DFT-LDA predicts that Mn3GaN in Pm-3m has a magnetic moment of 0.5 μB per atom.
r2SCAN meta-GGA predicts that Cu2AuSb in F-43m has an enthalpy of formation of 0.2 eV atom⁻¹.
GW (G0W0 from PBE) gives t-zirconia (biaxial ε_∥ = -0.5%, (001) plane) a computed min. direct gap of 5.718 eV. Measurements on ZrO2 (tetragonal, P42/nmc) find a smallest direct gap of 5.87 eV (film, nanostructure, 5 nm layers in Al2O3 nanolaminate, Al2O3 absorption subtracted, optical transmission and reflection).
DFT (PBE) gives wurtzite indium arsenide in P6_3mc an atomic volume of 30 Å³ per atom. In experiments on InAs (F-43m), the volume is 27.79 Å³/atom (diffraction).
r2SCAN meta-GGA gives TiCoNi2Al2 in Amm2 (pressure: 12 GPa) a maximum distance from Ni to its first-shell neighbors of 2.985 Å and a volume change of -5.985 %.
BLYP gives ScBiGa2O6 in R3 a K_0 of 103 GPa.
MACE-MPA-0 (machine-learned potential) gives NiPt in P2 an enthalpy of formation of -0.1 eV atom⁻¹. In experiments on NiPt (P4/mmm), the formation enthalpy is -19 kJ/mol (298 K, calorimetry).
r²SCAN+D3(BJ)-ATM predicts that InGa3Al2N6 in P-4m2 has a lowest optical-branch frequency at the BZ center (negative for an imaginary mode) of 94.45 cm-1.
MS2 gives platinum monogermanide in P6_3mc a D(E) averaged from about 0.2 eV below to about 0.2 eV above E_F of 0.353 states/eV per atom and a mean Fermi velocity ⟨v_F⟩ of 8.871 10⁵ m/s.
DFT (PBEsol) predicts that TaNbMoP3 in R3 (biaxial ε_∥ = +1.6%, (10-10) plane) has an atomic volume of 15 Å³ per atom.
rVV10 predicts that tistarite (titanium(III) oxide) has an atomic volume of 11 Å³ per atom. In the lab, it shows a volume of 10.44 Å³/atom (diffraction).
DFT (PBE) predicts that rocksalt lithium chloride has a ρ_calc of 2.061 g cm⁻³, a ⟨d_NN⟩ of 2.575 Å, an a of 5.150 Å and a mean distance d_avg of the 6 nearest atoms from the Li site of 2.575 Å. Experiment gives it a density of 2.068 g/cm³ (rock-salt, 298 K) and a = 5.13 Å (cF8).